PET-MAD-S 1.6 (machine-learned potential) gives C₂HfN₅Nb₆ (Imm2) (P = 16 GPa) a volume of 10.5 Å³/atom.
EAM (force field) gives WTa5Al2 (P-4m2) a bulk modulus of 171 GPa.
r²SCAN predicts that AlSn₃Y₁₂ (P4/mmm) has a density of 5.371 g/cm³, a mean distance to the nearest neighbour of 3.395 Å, a lattice constant a of 4.821 Å, a lattice constant c of 19.29 Å and a mean distance from the Y site to its 12 nearest neighbours of 3.409 Å.
BEEF-vdW gives Ge₂Ir (Fm3̄m) a formation energy of -0.18 eV/atom.
HSEsol predicts that F₆Li₂Sn (R3) (remark: doubtful) has a hole mass (harmonic mean over directions) of 5.104 m_e.
PET-MAD-S 1.6 (machine-learned potential) gives a sheet of Hf4Se3Te5 (-0.75% biaxial strain in its plane) an energy relative to the unstrained cell of 1.028 meV/atom and a mean in-plane stress, positive in tension of -0.513 N/m.
r²SCAN gives AlKSeTe (P222₁) a mean electron effective mass of 0.28 m_e.
PET-MAD-S 1.6 (machine-learned potential) predicts that GaAlPAs (Pmm2) (-3% biaxial strain in the (001) plane) has a volume of 20.9 Å³/atom.
r²SCAN predicts that MgS₂Sn (P4/nmm) has a volume of 22.2 Å³/atom.
r²SCAN gives In3Bi3Te5Se (Cm) a lattice constant a of 7.644 Å, a lattice constant b of 13.24 Å, a lattice constant c of 8.607 Å, a density of 6.744 g/cm³, a mean distance to the nearest neighbour of 3.096 Å and a β of the conventional cell of 107.3 °.
vdW-DF2 predicts that Pb3Sn2HgSe6 (C2/m) has a volume of 31.6 Å³/atom.
HSE gives PdSe₂ (Pa3̄) (P = 5 GPa) a calculated band gap of 0.00 eV. In the lab, PdSe2 (layered pentagonal, Pbca) at ambient pressure shows a band gap of 0.5 eV (optical transmission and reflection).
GGA-PBEsol gives Al₂FeInRh₄ (P4/mmm) (remark: not the ground state) a formation energy of -0.61 eV/atom.
SCAN+rVV10 predicts that 2H-AlCuO₂ ((101̄0) biaxial strain, ε = +0.5%) has a mean electron effective mass of 0.70 m_e.
PET-OMat-S (machine-learned potential) predicts that CaCo₂LaSi₄ (Amm2) has a lowest optical phonon at the zone centre (negative if imaginary) of -30.52 cm⁻¹.
GGA-PBEsol predicts that PdIn2 (Fm-3m) has a lowest optical phonon at the zone centre (negative if imaginary) of 130.9 cm⁻¹.